Q: What does r²SCAN give for Mg2Rh5InB2 (P4/mbm)?
A: The average Bader volume of Mg is 5.6 Å3, the average Bader volume of Rh is 18.8 Å3, the average Bader volume of In is 15.0 Å3 and the average Bader volume of B is 7.3 Å3.

Q: What does r2SCAN+rVV10 give for C14H14N6O (Cc, no. 9)?
A: The electron effective mass at 2° from the c axis is 4.8 m₀, the conduction-band effective mass 2° off the bc-plane normal is 12 m₀ and the me*[010] is 15 m₀.

Q: What does r²SCAN give for V4GeC2 (Cmcm, no. 63)?
A: The ε″ (interband, 3 eV) is 15 and the ε″ (interband, 5 eV) is 11.

Q: What does r²SCAN give for ZrPd9Bi2 (P4/mmm)?
A: The formation energy per atom is -0.42 eV/atom.

As measured, Bi2Se3 (R-3m) has a band gap of 0.27 eV (tetradymite, 298 K) and a band gap of 0.3 eV (quintuple-layer structure, ARPES).
Task: estimate the HSE06 result for rhombohedral Bi2Se3 (R-3m).
Answer: computed min. direct gap 0.82 eV, computed band gap including spin-orbit coupling 0.09 eV and computed spin-orbit-corrected direct band-gap energy 0.09 eV

Q: What does r2SCAN+rVV10 give for Eu2NaTe3 (C2/c, no. 15)?
A: The cell volume per atom is 33.2 Å³ per atom.

Q: What does r2SCAN+rVV10 give for Sb-121 Mossbauer data on CsSbBr6 (C2/m, no. 12)?
A: The Sb isomer shift δ (vs. InSb) is 2.63 mm/s, the eQV_zz(Sb) is -1.17 mm/s, the principal component of the electric field gradient at the antimony site is 2.68 ×10²¹ V/m² and the antimony electric field gradient (EFG) asymmetry parameter is 0.10.

Q: What does r2SCAN+U give for Pu3CeTl4O12 (C2/m, no. 12)?
A: The formation energy per atom is -2.35 eV/atom.

Q: What does r²SCAN give for Na4NpO4(OH)3·2H2O (P-1, no. 2)?
A: The O–H nearest-neighbor distance is 0.97 angstrom, the Np–O nearest-neighbor distance is 1.89 angstrom and the Na–O nearest-neighbor distance is 2.31 angstrom.

Q: What does r2SCAN+rVV10 give for ScY2Li3Te6 (C2/m, no. 12)?
A: The centroid of the occupied Te 5p PDOS (E_VBM = 0) is -2.11 eV.

Q: What does r2SCAN+rVV10 give for Cs2AgCmBr6 (Fm-3m, no. 225)?
A: The Cs 5p electron count per atom (filled states) is 6.0, the centroid of the occupied Cs 5p PDOS (E_VBM = 0) is -7.53 eV, the Ag 4d electron count per atom (filled states) is 9.9, the centroid of the occupied Ag 4d PDOS (E_VBM = 0) is -2.15 eV, the number of electrons in occupied 6d states per curium atom is 1.9 and the number of electrons in occupied 5f states per curium atom is 7.2.

Task: estimate the r2SCAN+U result for WTaCoO6 (P42nm, no. 102).
Answer: largest sphere-integrated spin magnetic moment 2.59 Bohr magnetons and E(best non-AM order) − E(best AM order) -4.2 meV per magnetic atom

Q: What does r²SCAN give for Zr3CuZn2 (P4/mmm)?
A: The formation energy per atom is -0.24 eV/atom.

Task: estimate the r²SCAN result for PdAg2Sn4 (C2/m).
Answer: elastic constant C46 5.3 GPa

Q: What does r²SCAN give for IrCoCr2 (I4/mmm, no. 139)?
A: The cell volume per atom is 12.8 Å³ per atom.

Task: estimate the r2SCAN+U result for PtCuBi2O6 (P21/c, no. 14).
Answer: net magnetization 0.00 μB/atom